{"formula": "alpha-O3W", "sg": "P4/nmm", "case": "+6.75% shear, axes [100] and [001]", "xc": "GGA-PBEsol", "remark": "doubtful", "direction-averaged hole mass mh (harmonic mean) [m_0]": 1.649}
{"formula": "CdCoAl4O8", "sg": "F-43m", "xc": "HSE", "calculated electronic band gap [eV]": 4.5}
{"formula": "hexagonal Cr2N", "case": "uniaxial strain ε = +1% along [1-100]", "xc": "PET-OMat-S (machine-learned potential)", "total energy per atom referenced to zero strain [meV per atom]": 0.716, "uniaxial stress σ (positive in tension) [GPa]": 2.364}
{"formula": "Ag4Au3", "sg": "Immm", "case": "uniaxial strain ε = +1.5% along [100]", "xc": "r²SCAN", "maximum distance from Ag to its first-shell neighbors [angstrom]": 2.947, "avg. transverse strain εT [%]": -0.571}
{"formula": "Al5AuMoTa", "sg": "Pmm2", "case": "ε_biax = +0.5% in the (100) plane", "xc": "r²SCAN", "V/N [Å³ per atom]": 16}
{"formula": "Ir3Mn", "sg": "Pm-3m", "xc": "SevenNet-0 (machine-learned potential)", "V/N [Å³ per atom]": 14}
{"formula": "CSe2", "sg": "P4_2/mnm", "case": "at 0.5 gigapascals", "xc": "r²SCAN+D3(BJ)", "bulk modulus [GPa]": 9}
{"formula": "Ge2Pd", "sg": "C2/m", "xc": "r²SCAN", "N(E) within ~0.2 eV of EF [states/eV per atom]": 0.336}
{"formula": "F2HK", "sg": "R-3m", "xc": "GGA-PBEsol", "remark": "doubtful", "direction-averaged hole mass mh (harmonic mean) [m_0]": 4.942}
{"formula": "InSbSn", "sg": "I4mm", "case": "using the InSnBi cell parameters", "xc": "PET-OMat-S (machine-learned potential)", "elastic constant C11 [GPa]": 11.97, "elastic constant C12 [GPa]": 21.75, "elastic constant C13 [GPa]": 30.63, "elastic constant C33 [GPa]": 18.54, "elastic constant C44 [GPa]": 12.01}
{"formula": "Au2LaSbZn", "sg": "P4/nmm", "xc": "MACE-MPA-0 (machine-learned potential)", "remark": "without LO-TO splitting", "ω_max(Γ) [1/cm]": 188}
{"formula": "AlIrLiTa", "sg": "F-43m", "xc": "PET-OMat-S+D3(BJ) (machine-learned potential)", "bulk modulus [GPa]": 192}
{"formula": "Ag2Au3LiMg", "sg": "C2", "xc": "r²SCAN", "calculated density [g/cm³]": 10.79, "nearest-neighbor distance averaged over all atoms [angstrom]": 2.780, "lattice parameter a [angstrom]": 5.457, "cell length b [angstrom]": 9.688, "cell length c [angstrom]": 5.525, "interaxial angle β in the conventional cell [deg]": 118.1}
{"formula": "Ag2CdGeSe3Te", "sg": "Cm", "case": "uniaxially strained by +1% along [100], zero transverse strain", "xc": "GGA-PBEsol", "total energy per atom referenced to zero strain [meV per atom]": 0.479, "uniaxial stress σ (positive in tension) [GPa]": 0.792}
{"formula": "ordered Sn0.5Si0.5O2", "sg": "P312", "case": "ε_biax = -3% in the (0001) plane", "xc": "mBJ", "direction-averaged hole mass mh (harmonic mean) [m_0]": 1.492}
{"formula": "CaGe2O5", "sg": "P-1", "case": "ε_biax = -2.25% in the (001) plane", "xc": "GGA-PBEsol", "V/N [Å³ per atom]": 11, "observed": "unstrained CaGe2O5 (P-1): volume 11.35 Å³/atom (diffraction)"}
{"formula": "Li2PtSr", "sg": "Cmcm", "xc": "GGA-PBEsol", "V/N [Å³ per atom]": 22}
{"formula": "Na2LaBiSe4", "sg": "P2/m", "xc": "HSE", "calculated lowest direct band-gap energy E_dir [eV]": 2.484}
{"formula": "MgMnCu4Zn2", "sg": "P4/mmm", "xc": "r²SCAN", "formation enthalpy [eV per atom]": -0.1}
{"formula": "C3H12AlN", "sg": "R3m", "case": "at 1 gigapascals", "xc": "HSE06+D3", "calculated lowest direct band-gap energy E_dir [eV]": 6.847}
{"formula": "AuCu3Sn6", "sg": "R-3m", "case": "uniaxially strained by -3% along [0001], zero transverse strain", "xc": "HSE", "calculated electronic band gap [eV]": 0.0}
{"formula": "Ga5N2Sb3", "sg": "R3m", "xc": "PET-OMat-S (machine-learned potential)", "elastic constant C11 [GPa]": 26.09, "elastic constant C12 [GPa]": 66.60, "elastic constant C13 [GPa]": 47.68, "elastic constant C33 [GPa]": 111.6, "elastic constant C44 [GPa]": 22.40}
{"formula": "Co3Ni5", "sg": "P4/mmm", "xc": "PET-OMat-S (machine-learned potential)", "lowest zone-center optical phonon frequency (negative if imaginary) [1/cm]": 85.81}
{"formula": "ordered PbS0.4Se0.2Te0.4", "sg": "I4mm", "case": "at 6 gigapascals", "xc": "HSE", "V/N [Å³ per atom]": 28}
{"formula": "AgAu4Ga", "sg": "Cmmm", "xc": "GGA-PBEsol", "lowest zone-center optical phonon frequency (negative if imaginary) [1/cm]": -34.48}
{"formula": "Br6HfSn", "sg": "C2/m", "xc": "PET-OMat-S+D3(BJ) (machine-learned potential)", "lowest zone-center optical phonon frequency (negative if imaginary) [1/cm]": 30.72}
{"formula": "O2Sr", "sg": "C2/c", "xc": "GLLB-SC", "calculated lowest direct band-gap energy E_dir [eV]": 6.049}
{"formula": "AlFe2V", "sg": "Fm-3m", "xc": "PET-OMat-S (machine-learned potential)", "lowest zone-center optical phonon frequency (negative if imaginary) [1/cm]": 237.4}
{"formula": "C20H16Br4InS8Se8", "sg": "P-1", "case": "at 2 gigapascals", "xc": "HSE06+D3(BJ)", "calculated electronic band gap [eV]": 0.0}
{"formula": "ordered Mn3Si0.5Ge0.5C", "sg": "I-42m", "case": "ε_biax = +2% in the (001) plane", "xc": "r²SCAN+rVV10", "N(E) within ~0.2 eV of EF [states/eV per atom]": 0.440, "spin polarization near EF [%]": -13.36, "largest on-site spin moment [μ_B]": 3.138, "total energy per atom referenced to zero strain [meV per atom]": 11.85, "average in-plane stress (σxx + σyy)/2 (tensile > 0) [GPa]": 7.717}
{"formula": "Os4Pt5", "sg": "I4/mmm", "xc": "HSE", "N(E) within ~0.2 eV of EF [states/eV per atom]": 0.679}
{"formula": "NiPt2Zr", "sg": "I4/mmm", "xc": "r²SCAN", "formation enthalpy [eV per atom]": -0.9}